At the AM05 level, Mo₂S₃ (No. 11) (remark: doubtful: the average over energy may be far from the value at the Fermi level itself, and can even change the other way) shows a density of states within about 0.2 eV of the Fermi energy of 0.447 states/eV per atom.
At the DFT-LDA level, TiZrTaSe6 (P3m1) shows a density of states within about 0.2 eV of the Fermi energy of 0.412 states/eV per atom.
At the r²SCAN level, Ta5VCoSb (Pmm2) shows a density of states within about 0.2 eV of the Fermi energy of 0.877 states/eV per atom, a spin polarization ratio near the Fermi energy of 27.34 %, a GH of 79.54 GPa, a VRH-averaged elastic modulus E of 209.6 GPa, a largest local magnetic moment (spin contribution) of 1.530 Bohr magnetons and a polycrystalline Poisson's ratio ν (Hill average) of 0.318.
According to GGA-PBEsol, WTiSi3C5 (P3m1) has a density of states within about 0.2 eV of the Fermi energy of 0.343 states/eV per atom.
At the GGA-PBEsol level, NbNaCs₂OBr₅ (No. 107) (remark: doubtful: the average over energy may be far from the value at the Fermi level itself, and can even change the other way) shows a density of states within about 0.2 eV of the Fermi energy of 0.465 states/eV per atom.
According to r²SCAN, MoWLu₂ (No. 99) has a density of states within about 0.2 eV of the Fermi energy of 0.700 states/eV per atom and an average vF of 3.769 10⁵ m/s.
According to r²SCAN, HgAuY₄ (No. 123) has a density of states within about 0.2 eV of the Fermi energy of 1.608 states/eV per atom, a GH of 26.06 GPa, a VRH-averaged elastic modulus E of 68.01 GPa, an elastic stiffness constant C11 of 93.05 GPa, an elastic stiffness constant C12 of 37.76 GPa and an elastic stiffness constant C13 of 46.46 GPa.
At the MN12-SX level, Cu₂LiMg₃ (No. 123) (at the lattice parameters of Mg₃LiAg₂) shows a density of states within about 0.2 eV of the Fermi energy of 0.297 states/eV per atom.
At the GGA-PBEsol level, Zn₂Pt₄Sc₃ (No. 12) shows a density of states within about 0.2 eV of the Fermi energy of 0.425 states/eV per atom, a GH of 42.08 GPa, a VRH-averaged elastic modulus E of 114.4 GPa, a polycrystalline Poisson's ratio ν (Hill average) of 0.359, a longitudinal acoustic velocity (polycrystalline average) of 4.047 km s⁻¹ and a transverse sound velocity vt of the polycrystalline aggregate of 1.897 km s⁻¹.
According to BLYP, InLu₃C (No. 221) (ε_biax = -0.8% in the (110) plane) has a density of states within about 0.2 eV of the Fermi energy of 0.144 states/eV per atom, an E_strain of 1.756 meV/atom and a ⟨σ∥⟩ (tension positive) of -1.581 GPa.
At the GGA-PBEsol level, InCo₇ (No. 225) (at 2.5 GPa) shows a density of states within about 0.2 eV of the Fermi energy of 1.535 states/eV per atom, a spin polarization ratio near the Fermi energy of -74.75 % and a largest local magnetic moment (spin contribution) of 1.615 Bohr magnetons.
At the SCAN level, InAg (No. 166) shows a density of states within about 0.2 eV of the Fermi energy of 0.353 states/eV per atom and an average vF of 11.97 10⁵ m/s.
At the DFT-LDA level, HfV3 (P4/nmm) shows a density of states within about 0.2 eV of the Fermi energy of 1.476 states/eV per atom.
According to r²SCAN+SOC, Pt₃YB₂ (No. 191) (at the lattice parameters of YRu₃B₂) has a density of states within about 0.2 eV of the Fermi energy of 0.586 states/eV per atom.
According to SOGGA, AuRhBa₄ (No. 12) has a density of states within about 0.2 eV of the Fermi energy of 0.494 states/eV per atom.
According to r²SCAN+rVV10, RuMo₂ (No. 164) has a density of states within about 0.2 eV of the Fermi energy of 1.125 states/eV per atom.
According to r²SCAN, PtCo₂Ti₃Si₃ (No. 8) (+1% uniaxial strain parallel to [001]) has a density of states within about 0.2 eV of the Fermi energy of 0.659 states/eV per atom, an E_strain of 0.702 meV/atom and a longitudinal stress in uniaxial tension (+) or compression (−) of 1.711 GPa.
According to WC, Ni₂Mo₃Ru₃ (No. 99) (at the lattice parameters of W₃Mo₃Ni₂) has a density of states within about 0.2 eV of the Fermi energy of 0.787 states/eV per atom.
According to OFR2, YFeC2 (P4/nmm) has a density of states within about 0.2 eV of the Fermi energy of 0.450 states/eV per atom, a spin polarization ratio near the Fermi energy of -48.52 % and a largest local magnetic moment (spin contribution) of 1.055 Bohr magnetons.
As measured, unstrained FeGe2 (tetragonal Al2Cu type, I4/mcm) has an ordered moment of 1.2 μB (for Fe). At the BEEF-vdW level, FeGe2 (I4/mcm) (+4.5% shear strain between [110] and [001]) shows a density of states within about 0.2 eV of the Fermi energy of 0.458 states/eV per atom, a spin polarization ratio near the Fermi energy of -19.20 % and a largest local magnetic moment (spin contribution) of 1.277 Bohr magnetons.
At the GGA-PBEsol level, Ir₂ZrSi (No. 63) shows a density of states within about 0.2 eV of the Fermi energy of 0.576 states/eV per atom.
According to LDA+SOC, TaSnS2Se2 (P-3m1) has a density of states within about 0.2 eV of the Fermi energy of 0.404 states/eV per atom.
At the DFT-LDA level, Zn₆AgBa (No. 123) shows a density of states within about 0.2 eV of the Fermi energy of 0.472 states/eV per atom.
According to vdW-DF3-opt2, V3B2 (P4/mbm) (+1.6% biaxial strain in the (001) plane) has a density of states within about 0.2 eV of the Fermi energy of 0.397 states/eV per atom, an E_strain of 8.505 meV/atom and a ⟨σ∥⟩ (tension positive) of 8.479 GPa.